{"compound": "CsNaCdTe2", "space_group": "I-4m2", "method": "PET-OMat-S (machine-learned potential)", "lowest zone-center optical phonon frequency (negative if imaginary) [cm-1]": 36.44}
{"compound": "TiHf2Nb3C3", "space_group": "R3", "system": "on the lattice of TiTa2Nb3C3", "method": "HSE06", "DOS near E_F (about ±0.2 eV) [states/eV per atom]": 0.716}
{"compound": "Ra2YMoO6", "space_group": "Fm-3m", "method": "r²SCAN", "formation energy from the elements [eV per atom]": -3.00}
{"compound": "CaRu2GeP", "space_group": "Fmm2", "method": "r²SCAN", "DOS near E_F (about ±0.4 eV) [states/eV per atom]": 0.431, "highest phonon frequency at q = 0 for the cell used in the calculation [cm-1]": 383.0}
{"compound": "rhombohedral potassium niobate", "space_group": "R3m", "measured": "KNbO3 (P4mm): volume 12.98 Å³/atom (diffraction)", "method": "PET-MAD-S 1.6 (machine-learned potential)", "mean atomic volume [A^3/atom]": 13.1}
{"compound": "vacancy-ordered double perovskite Rb2PtCl6", "space_group": "Fm-3m", "method": "PBEsol", "lowest zone-center optical phonon frequency (negative if imaginary) [cm-1]": 44.99}
{"compound": "SrCaMg4P2As2", "space_group": "Cm", "method": "HSE06", "remark": "doubtful: it includes the strain energy of another functional's geometry", "ΔH_mix relative to CaMg2PAs (P3m1) and SrMg2PAs (P3m1) [meV atom⁻¹]": 5.030}
{"compound": "BaRh2Sn", "space_group": "R-3m", "system": "+1.5% uniaxial strain along [0001]", "method": "r²SCAN", "mean atomic volume [A^3/atom]": 25.6}
{"compound": "LuAl", "space_group": "Pm-3m", "method": "PBEsol", "bulk elastic modulus [GPa]": 73}
{"compound": "Mo2SSe2Te", "space_group": "R3m", "system": "-1.2% biaxial strain in the (0001) plane", "method": "rVV10", "remark": "without LO-TO splitting", "ω_max(Γ) [cm-1]": 406}
{"compound": "Mg2NbIn", "space_group": "P4/mmm", "method": "PET-OMat-S (machine-learned potential)", "mean atomic volume [A^3/atom]": 19.7}
{"compound": "lithium thioantimonate", "space_group": "I-42m", "method": "HSE06", "formation energy from the elements [eV per atom]": -0.95}
{"compound": "AgInSn", "space_group": "P42/mmc", "method": "PBEsol", "ρλ figure of merit for c-axis transport [10⁻¹⁶ Ω m²]": 11.38}
{"compound": "Ca2AuP", "space_group": "Fm-3m", "method": "SOGGA11", "elastic modulus C44 [GPa]": 21.16, "polycrystalline Poisson's ratio ν (Hill average)": 0.241, "polycrystalline longitudinal sound velocity [km s⁻¹]": 4.026, "polycrystalline transverse sound velocity [km s⁻¹]": 2.350, "Debye temperature from elastic constants [K]": 269.5}
{"compound": "VW3Se7Te", "space_group": "P3m1", "method": "r2SCAN+D3(BJ)", "DOS near E_F (about ±0.4 eV) [states/eV per atom]": 0.169, "spin polarization around the Fermi energy [%]": -13.77, "maximum atom-resolved spin moment [μB]": 1.082}
{"compound": "Ge3Si2", "space_group": "Imm2", "method": "PBEsol", "remark": "without LO-TO splitting", "ω_max(Γ) [cm-1]": 468}